DFT results

GGA-PBEsol gives TaMn5Al4 (P4/mmm) a lowest optical phonon at the zone centre (negative if imaginary) of 79.93 cm⁻¹.
r²SCAN predicts that W substituting for Ta (site 4 of 4) in Ta4Cr2C3 (P3m1) (1 in 16) has a density of states within about 0.4 eV of the Fermi level of 0.425 states/eV per atom.
GGA-PBEsol predicts that Ca2Cu2CoO2S2 (I4/mmm, tetragonal) has a density of states within about 0.4 eV of the Fermi level of 0.392 states/eV per atom and a spin polarisation near the Fermi level of -73.60 %.
HSE predicts that the (11-20) surface of La2NiCuGe2 (P-6m2, hexagonal) (thickness t = 6.2 Å) has a work function of 3.47 eV.
HSE gives vanadium on the Ga site in digallium pentatelluride (I4/m, tetragonal) (1/8 substitution) a calculated widest gap near the Fermi level of 1.386 eV, a calculated gap between filled and empty levels of 1.386 eV, a net spin moment of the cell of 2 μB and a largest spin moment on one atom of 2.139 μB. In experiments on Ga2Te5 (I4/m), the smallest direct gap is 1.36 eV (film, optical absorption corrected for scattering).
GGA-PBEsol gives a Ge_Ga center (8-fold site) in La2YPt4Ga3 (C222, orthorhombic) (1/9 substitution) a lattice constant a of 5.955 Å, a lattice constant b of 6.058 Å, a lattice constant c of 11.27 Å, a mean distance from the doped site to its 8 nearest neighbours of 2.892 Å and a change in volume per atom of -0.079 %.
GGA-PBEsol predicts that a Mn_Bi center (site 1 of 2) in monoclinic barium bismuthate (C2/m, monoclinic) (1/6 substitution) has a substitution energy of -1.39 eV.
GGA-PBEsol predicts that the (11-20) surface of HoTlSe2 (R-3m, rhombohedral) (thickness t = 4.1 Å) has a net moment of 1.00 μB per atom.
HSE gives a freestanding sheet of H2CoO2 (P-3m1, trigonal) (2-layer stack) a largest spin moment on one atom of 2.713 μB.
r²SCAN gives Zn substituting for Ga (site 1 of 2) in InGa2Al3Sb6 (Pm) (1 in 8) a lattice constant a of 6.225 Å, a lattice constant b of 4.384 Å, a lattice constant c of 13.21 Å, a mean distance from the doped site to its 4 nearest neighbours of 2.632 Å and a change in volume per atom of -0.224 %.
HSE gives the (0001) surface of CdPbO3 (R-3, rhombohedral) (thickness t = 10.0 Å) a mean distance to the nearest neighbour of 2.143 Å, a distance between the film's outermost nuclei of 8.041 Å and a shortest distance between two atoms of 2.103 Å.
r²SCAN predicts that Ca3Cu7MgZn (R3m) has a density of states within about 0.4 eV of the Fermi level of 0.464 states/eV per atom, a shear modulus (Hill average) of 23.29 GPa, a Young's modulus (Hill average) of 63.10 GPa, an energy of mixing from Ca3Cu7Zn2 and Ca3Cu7Mg2 in the R-3m structure of -2.030 meV/atom, a Poisson's ratio (Hill average) of 0.355 and a longitudinal speed of sound in a polycrystal of 4.386 km/s.